When the (100) surface plane of BiSnAg2Au2 (I4mm, tetragonal) (4.1 Å slab) is calculated with r²SCAN+SOC, the electron work function is 3.8 eV.
When a (100)-oriented film of Zn2Rh2Mg (around 14 Å in thickness, indices relative to the ordered structure's axes, outermost Zn exchanged for Cd) is calculated with PBEsol, the electron work function is 4.2 eV.
When aluminum incorporated on the silicon sublattice (Al_Si) in Ga3Ba2Si (Fmmm, orthorhombic) (1/4 substitution) is calculated with PBEsol, the density of electronic states g(E) within roughly 0.4 eV on either side of the Fermi level is 0.563 states/eV per atom.
When the (010) surface plane of AgLaBaS3 (P21/m, monoclinic) (8.5 Å slab) is calculated with vdW-DF2, the electron affinity (EA) is 3.4 eV.
We ran rVV10 on bismuth incorporated on the tellurium sublattice (Bi_Te) (site 3 of 7) in MoW3SeTe7 (P3m1, trigonal) (1/21 substitution) (remark: doubtful) and found that its net spin magnetisation per cell is 0.290 μ_B and its max. atomic spin moment ms is 0.054 μ_B.
When the (100) surface plane of Cu5Ni2Pt (I4/mmm, tetragonal) (7.2 Å slab) is calculated with HISS (remark: doubtful: it includes the strain energy of another functional's geometry), the γ_surf is 1.7 J m-2.
When ordered Cd0.8Zn0.2Se (I-4, tetragonal) is calculated with PBEsol, the formation energy from the elements is -0.6 eV per atom.
When TeSe3O8 (Pm, monoclinic) is calculated with G0W0+BSE, the optical transition energy (median) is 7.163 eV.
We ran LDA on the (100) surface of ScGaAl (Pnma) (9.9 Å film) and found that its density of electronic states g(E) within roughly 0.2 eV on either side of the Fermi level is 0.782 states/eV per atom.
We ran PBEsol on the (100) surface of NpOS (P4/nmm) (9.4 Å film) (remark: doubtful) and found that its calculated E_gap is 0.0 eV.
We ran DD-RSH-CAM on arsenic incorporated on the oxygen sublattice (As_O) in 3R delafossite CuYO2 (1/14 substitution) and found that its net spin magnetisation per cell is 1 μ_B and its max. atomic spin moment ms is 0.269 μ_B.
When the (110) surface plane of Al3Zn (P4/mmm, tetragonal) (8.0 Å slab) is calculated with HISS, the density of electronic states g(E) within roughly 0.2 eV on either side of the Fermi level is 0.350 states/eV per atom.
We ran r²SCAN on CoV (P63/mmc) (remark: doubtful) and found that its V/N is 12 Å³/atom.
We ran SCAN+rVV10 on tungsten incorporated on the platinum sublattice (W_Pt) (site 3 of 3) in PtS (platinum(II) sulfide) (P42/m, tetragonal) (1/16 substitution) and found that its net spin magnetisation per cell is 3.928 μ_B and its max. atomic spin moment ms is 2.280 μ_B.
When Ga3Co2Ti3 (P-62m, hexagonal) is calculated with PBEsol+DMFT, the largest screened d-shell local moment in the paramagnetic phase is 0.122 μ_B, the largest instantaneous d-shell magnetic moment is 1.613 μ_B and the quasiparticle mass enhancement is 1.243.
When W substituting for Si in TaSi2 (P3112) (1 in 18) is calculated with r²SCAN+SOC (remark: doubtful: it includes the strain energy of another functional's geometry), the energy of substitution is 2.5 eV.
We ran r²SCAN+rVV10 on the (010) surface of cotunnite-type MnF2 (Pnma) (10.5 Å film) (remark: not the ground state) and found that its electron affinity (EA) is 3.3 eV.
We ran HSEsol on the (101) surface plane of Ra2TeF2 (I4/mmm, tetragonal) (8.5 Å slab) and found that its ionisation energy is 2.9 eV.
We ran r²SCAN on chromium incorporated on the germanium sublattice (Cr_Ge) in CoMn2Ge (F-43m, cubic) (1/8 substitution) (remark: doubtful) and found that its energy of substitution is 0.1 eV.
We ran HSE06 on germanium incorporated on the silicon sublattice (Ge_Si) (next to 5 Ni and 4 Pt) in Ni3PtSi2 (P4mm, tetragonal) (1/8 substitution) and found that its density of electronic states g(E) within roughly 0.4 eV on either side of the Fermi level is 0.148 states/eV per atom.
We ran PBEsol on the (11-20) surface plane of GaB2P2Sb (P3m1, trigonal) (5.4 Å slab) and found that its electron work function is 5.0 eV.
When the (100) surface of SrCaAg (I4mm) (7.6 Å film) is calculated with SevenNet-0 (machine-learned potential), the γ_surf is 0.3 J m-2.
When BiPd2 (P-62m, hexagonal) is calculated with PET-MAD-S 1.6 (machine-learned potential), the bulk modulus K is 111 GPa.
When CsHSe (P21/m) is calculated with PBEsol, the lowest ω_opt(Γ) (< 0 if imaginary) is 16.05 cm⁻¹.
When magnesium incorporated on the zirconium sublattice (Mg_Zr) in ZrS (zirconium monosulfide) (P4/nmm, tetragonal) (1/16 substitution) is calculated with r²SCAN+SOC (remark: doubtful), the energy of substitution is 0.6 eV.
We ran PBEsol on the (10-10) surface of Sc3RuRh2Ga3 (P-62m) (6.3 Å film) and found that its γ_surf is 1.8 J m-2.
We ran MACE-MPA-0 (machine-learned potential) on the (101) surface plane of Co2SrSb2 (I4/mmm, tetragonal) (12.0 Å slab) and found that its γ_surf is 0.8 J m-2.
We ran PBEsol on VIr3 (Pm-3m) and found that its cell parameter a is 3.794 angstrom. In experiments on it, a = 3.81 Å (diffraction).
When indium incorporated on the mercury sublattice (In_Hg) in Hg3Th (P63/mmc, hexagonal) (1/18 substitution) is calculated with HSE06, the density of electronic states g(E) within roughly 0.4 eV on either side of the Fermi level is 0.441 states/eV per atom.
When the (010) surface plane of InTl4I5 (Immm, orthorhombic) (6.9 Å slab) is calculated with HSE06, the calculated E_gap is 3.2 eV.
When a neutral hafnium antisite on the zirconium site (Hf_Zr) in ZrHf2N4 (Cmcm, orthorhombic) (periodic cell with 42 atoms) is calculated with PBEsol, the calculated ε(lowest unoccupied) − ε(highest occupied) is 0.000 eV.
We ran PBEsol on a neutral As-on-I antisite in TlMnAsI6 (P312) (27-atom cell) and found that its average nearest-neighbor outward relaxation at the defect site is -0.153 angstrom and its maximum change in position of a host atom is 0.753 angstrom.